1. Pd2MgNiO4 (C2/m): DFT (PBE) magnetic moment 0.0 μB per atom
2. PtZrS2Se2, freestanding sheet, lattice fixed to that of ZrSnS2Se2: DFT-LDA (remark: doubtful) electron affinity 5.4 eV
3. AlF3 (Pm-3m): DFT-LDA (remark: doubtful; without LO-TO splitting) highest zone-center phonon 675 cm⁻¹
4. wurtzite cadmium(II) selenide (P63mc): r2SCAN meta-GGA (remark: without LO-TO splitting) highest zone-center phonon 185 cm⁻¹
5. Zr3TaC2Ge2 (Cmm2): DFT (PBEsol) (remark: doubtful: it includes the strain energy of another functional's geometry) formation energy 0.0 eV per atom
6. Fe3RuC4 (R3), (11-20)-plane biaxial strain: -1.5%: DFT-LDA energy relative to the unstrained cell 5.952 meV/atom, mean in-plane stress, positive in tension -7.618 GPa
7. Ge2SiP3, sheet, +3% biaxial strain in its plane: HSE06@PBE calculated smallest direct gap 2.156 eV
8. wurtzite SiGe: DFT-LDA elastic constant C33 199.1 GPa, elastic constant C44 45.57 GPa, Poisson's ratio (Hill average) 0.224, Vickers hardness (empirical estimate) 8.786 GPa, longitudinal speed of sound in a polycrystal 6.397 km/s, transverse speed of sound in a polycrystal 3.814 km/s
9. Zn3Se2Te (P63mc): r2SCAN meta-GGA hole mass (harmonic mean over directions) 0.295 m_e
10. GeSnS2Se2, freestanding sheet, both in-plane lattice constants changed by +2.4%: PBE+D3(BJ) hole mass (harmonic mean over directions) 0.394 m_e, energy relative to the unstrained cell 11.98 meV/atom, mean in-plane stress, positive in tension 2.006 N/m
11. NaKGeF6 (F-43m): DFT (PBE) formation energy -2.7 eV per atom
12. LaIrSi3 (I4mm): RPBE volume 19 Å³ per atom; vs measured: volume 18.04 Å³/atom (diffraction)